Simulation summary

Task: estimate the PBEsol result for ordered ZnGa1.5Al0.5O4 (R-3m, #166).
Answer: computed largest energy gap near the Fermi level 2.787 eV and computed HOMO-LUMO energy gap ΔEHL 2.787 eV

Q: What does HSE06 give for an As dopant on a Sn site in Si3Ge2Sn (I-4m2, #119) (11.1% As-doped)?
A: The computed largest energy gap near the Fermi level is 0.324 eV and the computed HOMO-LUMO energy gap ΔEHL is 0.000 eV.

Task: estimate the HSE06 result for Al2B4PAs5 (Cm, #8).
Answer: computed largest energy gap near the Fermi level 1.213 eV and computed HOMO-LUMO energy gap ΔEHL 1.213 eV

Task: estimate the evGW0@r2SCAN result for a neutral vacant I site in Ba2CN2BrI (Cm, #8) (28-atom supercell).
Answer: computed largest energy gap near the Fermi level 2.637 eV and computed HOMO-LUMO energy gap ΔEHL 1.984 eV

Q: What does HSE06 give for a neutral vacant Ca site (site 1 of 3) in Ca5MnSe6 (C2/m, #12) (36-atom supercell)?
A: The computed largest energy gap near the Fermi level is 1.920 eV, the computed HOMO-LUMO energy gap ΔEHL is 0.000 eV, the total magnetic moment per cell is 13 μ_B and the maximum site-projected spin moment is 4.596 μ_B.

Q: What does GW (G0W0@r2SCAN) give for a neutral S-on-Pt antisite in PtS2 (Fd-3m) (24-atom cell)?
A: The computed largest energy gap near the Fermi level is 1.001 eV and the computed HOMO-LUMO energy gap ΔEHL is 1.001 eV.
Experimentally, undoped PtS2 (P-3m1) has a band gap of 0.7 eV (powder, quoted from Hulliger).

Task: estimate the r²SCAN result for Ge substituting for Zn (site 2 of 8) in ZnS (P3m1) (4.17% Ge).
Answer: computed largest energy gap near the Fermi level 1.673 eV and computed HOMO-LUMO energy gap ΔEHL 1.673 eV
As measured, undoped ZnS (phase not stated) has a band gap of 3.6 eV (300 K).

Q: What does HSEsol give for a neutral vacant Na site in a sheet of NaTaOCl4 (28-atom supercell)?
A: The computed largest energy gap near the Fermi level is 3.656 eV, the total magnetic moment per cell is 1 μ_B and the maximum site-projected spin moment is 0.071 μ_B.